First-principles data

Q: What does HISS give for HgZn3STe3 (R3m)?
A: The calculated smallest direct gap is 0.869 eV.

Task: estimate the RS-DDH result for BaHfN2 (No. 122) (on the lattice of BaTiN2).
Answer: calculated smallest direct gap 3.626 eV
When unstrained BaHfN2 (P4/nmm) is measured, the smallest direct gap is 2.18 eV (298 K, diffuse reflectance).

Task: estimate the PBEsol result for MgScNO (P4/mmm).
Answer: calculated smallest direct gap 0.755 eV

Q: What does DD-r2SCANH give for KLiF2 (R-3m)?
A: The calculated smallest direct gap is 11.88 eV.

Task: estimate the HSE06 result for ordered Ba$_{0.5}$Ca$_{0.5}$Ag$_{2}$S$_{2}$ (C2/m).
Answer: calculated smallest direct gap 1.721 eV

Task: estimate the HSE06 result for SrMg5Bi4 (P-3m1).
Answer: calculated smallest direct gap 0.629 eV

Q: What does HSE06 give for Ag$_{2}$S (Cmcm) (remark: doubtful: it relaxed to a cell whose proportions differ from the given one's by over 8%)?
A: The calculated smallest direct gap is 1.876 eV.
Experimentally, Ag2S (α, P21/c) has a band gap of 0.9 eV (bulk, approximate value).

Q: What does r2SCANh give for CaO2 (C2/c) (-4.5% biaxial strain in the (001) plane, other dimensions held)?
A: The calculated smallest direct gap is 4.799 eV.

Task: estimate the HSE06 result for GeSi$_{2}$ (I$\bar{4}$m2) (-3% equibiaxial strain in (001), other strain components zero).
Answer: calculated smallest direct gap 1.232 eV

Q: What does TASK give for wurtzite InP (ε_[11$\bar{2}$0] = -1.6%, uniaxial)?
A: The calculated smallest direct gap is 1.804 eV.
Measurements on InP (P63mc) find a band gap of 1.42 eV (nanostructure, 300 K, photoluminescence).

Q: What does HSE06 give for rutile HfO$_{2}$ (2.5 GPa)?
A: The calculated smallest direct gap is 5.691 eV.
As measured, HfO2 (monoclinic, P21/c) at ambient pressure has a smallest direct gap of 5.61 eV (powder, 300 K, diffuse reflectance).

Q: What does HSE06 give for CsInS$_{2}$ (R$\bar{3}$m)?
A: The calculated smallest direct gap is 3.016 eV.

Q: What does AM05 give for CdB$_{2}$O$_{4}$ (Cccm) (under uniaxial strain of +1.6% in the [100] direction, other dimensions fixed)?
A: The calculated smallest direct gap is 3.123 eV.

Q: What does HSE06 give for InAl2N3 (P3m1) (at 3 GPa)?
A: The calculated smallest direct gap is 2.371 eV.

Q: What does HSE03 give for RbMg$_{4}$P$_{3}$ (P4/mmm)?
A: The calculated smallest direct gap is 2.060 eV.

Q: What does rev-vdW-DF2 give for Si$_{2}$Br (R$\bar{3}$m) (at the lattice parameters of Si$_{2}$Cl)?
A: The calculated smallest direct gap is 1.424 eV.